DFT results

When the V_Sc^× defect (4-fold site) in Ba2Sc2O5 [No. 46] (36-atom cell) is calculated with DFT-PBEsol, the net spin magnetization integrated over the cell is 3 Bohr magnetons and the maximum local spin moment is 0.564 Bohr magnetons.
We ran DFT-HSE06 on YScZr6Cu4 [No. 107] and found that its density of states within about 0.4 eV of the Fermi energy is 0.683 states/eV per atom, its isotropic shear modulus μ (Hill approximation) is 44.63 GPa, its Young's modulus E in the Hill approximation is 115.4 GPa, its Hill-averaged Poisson ratio is 0.292, its longitudinal sound velocity v_l (polycrystalline) is 4.862 km/s and its polycrystalline transverse sound velocity is 2.633 km/s.
We ran r²SCAN+D3(BJ) on SrN [C2/m] and found that its mean atomic volume is 21 Å³/atom.
When the Sr_Rb defect in RbGaCr2O8 [No. 12] (1 in 4) is calculated with DFT-HSE06, the calculated largest E_g near the Fermi energy is 2.550 eV, the calculated energy gap between occupied and unoccupied states is 0.480 eV, the net spin magnetization integrated over the cell is 1 Bohr magnetons and the maximum local spin moment is 0.461 Bohr magnetons.
We ran N12 on YRuPO [P4/nmm] and found that its density of states within about 0.4 eV of the Fermi energy is 0.290 states/eV per atom.
In experiments on CuCl2 (C2/m), the volume is 21.92 Å³/atom (diffraction). When tolbachite (CuCl2) is calculated with r²SCAN+D3(BJ), the mean atomic volume is 21 Å³/atom.
When the Ni_Rh defect (next to 1 As, 2 Rh and 5 Sn) in Rh4Sn3As [No. 6] (1 in 16) is calculated with DFT-PBEsol, the energy of substitution is 0.4 eV.
We ran PET-MAD-S 1.6 (machine-learned potential) on CsRb2Ag3Bi2 [No. 166] and found that its elastic stiffness coefficient c44 is 11.46 GPa, its Hill-averaged Poisson ratio is 0.280, its longitudinal sound velocity v_l (polycrystalline) is 2.138 km/s, its polycrystalline transverse sound velocity is 1.182 km/s and its θ_D from the mean sound velocity is 118.4 K.
We ran DFT-PBEsol on Mn3Co2 [No. 12] and found that its shortest nearest-neighbor distance is 2.402 Å.
We ran PET-OMat-S (machine-learned potential) on the Zr_Sc defect in CaMgScIn [No. 216] (1 in 8) and found that its energy of substitution is 0.7 eV.
When WCu4 [Pm] is calculated with HSEsol, the density of states within about 0.4 eV of the Fermi energy is 0.431 states/eV per atom.
When the V_In^× defect (next to 3 Ag, 5 Au and 4 In) in Au5Ag4In3 [No. 8] (36-atom cell) is calculated with DFT-r2SCAN, the density of states within about 0.4 eV of the Fermi energy is 0.268 states/eV per atom.
We ran optPBE-vdW on the As_Ga defect in Mo2Ga2C [No. 194] (1 in 16) and found that its density of states within about 0.4 eV of the Fermi energy is 0.429 states/eV per atom.
When the Tl_Pt^× defect (11-fold site) in Pt5TlP [No. 123] (28-atom cell, from the pure elements) is calculated with DFT-r2SCAN, the energy of formation is 2.5 eV.
We ran MS0 on CuAlSeTe [No. 9] and found that its average electron effective mass is 0.14 m_0.
When the (11-20) face of HfTi3Bi2P2 [No. 156] (7.3 Å film) is calculated with r²SCAN+D3(BJ)+SOC, the electron work function is 4.2 eV.
When Au substituting for Mg in MgBeZn2O4 [I-42m] (1 in 4) is calculated with DFT-PBEsol (remark: doubtful), the R(589 nm) is 12.28 %, the index of refraction at 589 nm is 2.042, the extinction coefficient at 589 nm is 0.240, the index of refraction at 193 nm is 2.094 and the extinction coefficient at 193 nm is 0.542.
We ran SOGGA on Sr2NiRu3Ge4 [No. 21] and found that its formation energy is -0.5 eV atom⁻¹.
When the (100) face of FrVTe2 [No. 15] (11.3 Å film) is calculated with DFT-HSE06, the total magnetic moment per atom is 0.5 μB/atom.
When Tl4CdHgSe4 [P2/m] is calculated with DFT-HSE06, the formation energy is -0.4 eV atom⁻¹.
When PtNi3Al4 [No. 139] is calculated with DFT-PBEsol, the density of states within about 0.4 eV of the Fermi energy is 0.425 states/eV per atom.
When the As_Sb defect in AgSbO3 [No. 12] (1 in 6) is calculated with DFT (LDA) (remark: doubtful: it includes the strain energy of another functional's geometry), the energy of substitution is 0.1 eV.
We ran DFT-HSE06 on the Au_Pd defect in CaPd4Ge2 [No. 136] (1 in 16) and found that its density of states within about 0.4 eV of the Fermi energy is 0.376 states/eV per atom.
We ran DFT (LDA) on Zn2CdS3 [No. 36] (remark: doubtful: it includes the strain energy of another functional's geometry) and found that its formation energy is -0.8 eV atom⁻¹.